Simulation summary

At the GGA-PBE level, D022 VAl3 shows a V/N of 14.7 Å3/atom.

At the GGA-PBEsol level, tetragonal lithium cadmium phosphide LiCd2P2 (I4/mmm) shows a minimum optical phonon frequency ω_min at the Γ point (imaginary modes negative) of -123.8 cm-1.

According to GGA-PBEsol, Ta2NbN3 (R32) has a formation energy from the elements of -1.37 eV/atom.

According to RPBE, tetragonal Ti-Ru-Ag-Ga compound TiRuAgGa (I-4m2) (cell parameters taken from TiRuAgAl) has a mean density of states in a window of roughly ±0.2 eV centred on EF of 0.655 states/eV per atom and a ⟨vF⟩ of 3.531 10⁵ m/s.

Measurements on CoSi2 (Fm-3m) find a plasma energy of 5.8 eV (optical). According to RPBE, CaF2-type CoSi2 has a mean density of states in a window of roughly ±0.2 eV centred on EF of 0.356 states/eV per atom, a ⟨vF⟩ of 7.293 10⁵ m/s, a Drude ħω_p (rms average over x, y and z) of 6.296 eV and a ρ × λ (directional average) of 9.380 10⁻¹⁶ Ω m².

Measurements on unstrained BP (F-43m) find a volume of 11.77 Å³/atom (diffraction). According to GFN1-xTB (tight binding), zinc-blende BP (uniaxial strain ε = -1.2% along [111]) has a V/N of 11.9 Å3/atom.

At the r2SCAN meta-GGA level, tetragonal niobium tungsten carbide NbWC (P4/nmm) (remark: doubtful) shows a c of 7.623 angstrom and a first-shell ⟨d⟩ at the W site of 2.076 angstrom.

According to r2SCAN meta-GGA, trigonal Ni-Al compound NiAl2 (P-3m1) has a ρ(300 K) of 6.5 μΩ-cm.